First-principles data

PBEsol run on HfB₂, thin (112̄0)-oriented layer, ≈8 Å thick, Hf → Lu substitution at the outermost Hf sites finished: theoretical electronic band gap = 0.00 eV
HSE06 run on CaF2 [Fm-3m] finished: theoretical electronic band gap = 9.49 eV; vs experimental value: band gap = 12.6 eV
HSE06@PBE run on Sr2MgB2O6 [C2/m], (100) surface, 8.0 Å film finished: theoretical electronic band gap = 4.77 eV; vs experimental value: bulk Sr2MgB2O6 (C2/m): optical gap = 7.21 eV (single crystal, UV cut-off edge in transmission)
PBE0@PBE run on Sn2S3Se [Cm], sheet, 1 layer finished: theoretical electronic band gap = 2.50 eV